DFT results

Q: What does DFT (PBEsol) give for K2PbSnO3 (space group C2)?
A: The mean atomic volume is 20.9 Å3/atom.

Q: What does DFT (PBEsol) give for indium gallium aluminum phosphide (InGa4AlP6) (space group R3) (+2% biaxial strain in the (0001) plane)?
A: The mean atomic volume is 21.6 Å3/atom.

Q: What does DFT (PBEsol) give for strontium lead copper oxide (SrPbCuO3) (space group Imm2) (at 10 GPa)?
A: The mean atomic volume is 13.4 Å3/atom.

Q: What does DFT (PBEsol) give for Ni4GeSi3 (space group R3) (-1.2% biaxial strain in the (0001) plane)?
A: The mean atomic volume is 11.5 Å3/atom.

Q: What does GFN1-xTB (tight binding) give for SiSn (space group F-43m)?
A: The mean atomic volume is 27.5 Å3/atom.

Task: estimate the DFT (PBEsol) result for Cu2NiSn (space group Amm2) (+2.25% uniaxial strain along [100]).
Answer: mean atomic volume 13.4 Å3/atom
When unstrained Cu2NiSn (Fm-3m) is measured, the volume is 13.26 Å³/atom (diffraction).

Task: estimate the AM05 result for ruthenium nickel silicide (RuNiSi4) (space group R-3m).
Answer: mean atomic volume 13.8 Å3/atom

Q: What does rVV10 give for tungsten molybdenum sulfide (WMo3S8) (space group P-6m2) (-2.4% biaxial strain in the (0001) plane)?
A: The mean atomic volume is 17.9 Å3/atom.

Task: estimate the PET-OMat-S (machine-learned potential) result for hafnium tantalum carbide (HfTa5C6) (space group P-3m1).
Answer: mean atomic volume 11.4 Å3/atom

Task: estimate the MACE-MPA-0 (machine-learned potential) result for tantalum molybdenum carbide (TaMoC2) (space group P4/mmm).
Answer: mean atomic volume 10.9 Å3/atom

Q: What does GFN1-xTB (tight binding) give for molybdenum rhenium sulfide (Mo3ReS8) (space group Pmm2) (+1.5% uniaxial strain along [100]) (remark: doubtful: it relaxed to a cell whose proportions differ from the given one's by over 8%)?
A: The mean atomic volume is 17.9 Å3/atom.

Q: What does revTPSS give for Al4SbAs3 (space group P-43m)?
A: The mean atomic volume is 24.5 Å3/atom.